Calculated properties

DFT-r2SCAN gives SnTi2O [Cmmm] a DOS within ~0.2 eV of EF of 0.343 states/eV per atom and a Fermi-surface average of vF of 4.020 10⁵ m/s.

DD-r²SCANH gives ordered Mg0.5Cd0.25Zn0.25O [Cm] a computed E_gap of 4.16 eV.

DFT-PBEsol gives ordered Rb0.2Cs0.4K0.4F [C2/m] a volume per atom of 22.4 Å3/atom.

DFT-PBEsol gives Ni2Al3In [Pn-3m] a compression modulus of 114 GPa.

MS0 predicts that MgCu2SiS3Se [Cm] has a reciprocal of the direction-averaged inverse hole effective mass of 0.737 m_e.

DFT-HSE06 predicts that Ga5AlP2As4 [R3] (+3.6% [1-100] uniaxial strain) has a unit-cell edge length a of 7.018 Å, a lattice parameter c of 19.45 Å, a crystallographic density Dx of 4.534 g cm⁻³, a nearest-neighbor distance averaged over all atoms of 2.414 Å, a smallest first-neighbour distance of phosphorus of 2.388 Å and a maximum first-shell bond length around phosphorus of 2.427 Å.

DFT-r2SCAN gives HgNi [Pm-3m] (using the AuNi cell parameters) a nearest-neighbor distance averaged over all atoms of 2.623 Å and a ⟨d⟩ from the Hg site to its 8 NNs of 2.623 Å.

GFN1-xTB (tight binding) gives Ag2PbBr4 [C2/m] (-0.75% (010) biaxial strain) (remark: doubtful: it relaxed to a cell whose proportions differ from the given one's by over 8%) an E_strain of 0.355 meV per atom and a half-trace of the in-plane stress tensor (compression negative) of -0.256 GPa.

DFT-r2SCAN predicts that MoS3 [Imma] (+1% (001) biaxial strain) has a computed E_gap of 0.00 eV.

DFT-PBEsol predicts that zincblende InSb (+1.2% [110] uniaxial strain) (remark: without LO-TO splitting) has an ω_max(Γ) of 175 cm⁻¹. Experimentally, unstrained InSb (zincblende, F-43m) has a highest zone-centre phonon of 179.6 cm⁻¹ (300 K, polarized micro-Raman).

PET-OMat-S (machine-learned potential) predicts that LaPtSi3 [Fmm2] has a volume per atom of 18.5 Å3/atom.

DFT-PBEsol gives LuHfNO2 [I212121] a relative permittivity εr (electronic contribution, averaged over directions) of 5.912 and a n_avg (long-wavelength limit, mean over directions) of 2.432.

DFT-PBEsol predicts that La4O [Pm-3m] has a compression modulus of 53 GPa.

DFT-r2SCAN gives Co3Ni [Pm-3m] (at 3 GPa) a computed E_gap of 0.00 eV.

DFT-PBEsol gives SrAg [R-3m] (remark: without LO-TO splitting) an ω_max(Γ) of 163 cm⁻¹.

DFT-PBEsol gives ordered YAgTe0.5S0.5Se [Cm] a polycrystalline longitudinal sound velocity of 3.926 km s⁻¹, a transverse sound velocity vt of the polycrystalline aggregate of 2.104 km s⁻¹ and an elastic Debye temperature θD of 242.5 K.

DFT-r2SCAN predicts that infinite-layer CaCuO2 has a unit-cell edge length a of 3.833 Å, a lattice parameter c of 3.166 Å, a crystallographic density Dx of 4.842 g cm⁻³ and a nearest-neighbor distance averaged over all atoms of 2.059 Å. In the lab, CaCuO2 (P4/mmm) shows a = 3.85, c = 3.16 Å (tetragonal).

LC-ωPBE gives CdFCl [R-3m] a computed E_gap of 9.99 eV.

PBEsol+SOC gives MgPtCu2 [P4/mmm] a DOS within ~0.2 eV of EF of 0.217 states/eV per atom and a Fermi-surface average of vF of 8.111 10⁵ m/s.

MS-PBEl predicts that Cu3Ir4Ge2 [P-3m1] has a volume per atom of 13.1 Å3/atom.

DFT-HSE06 gives C7Si [R3m] a formation energy from the elements of 0.36 eV atom⁻¹.

LAK predicts that LaRh2NiB [P4/mmm] has a DOS within ~0.4 eV of EF of 0.207 states/eV per atom.

MACE-MPA-0 (machine-learned potential) predicts that MgPt6Si [P4/mmm] has a lowest zone-centre optic mode frequency (negative when imaginary) of -85.48 cm⁻¹.

DFT-PBEsol predicts that LaInF4 [C2/c] has a volume per atom of 20.9 Å3/atom.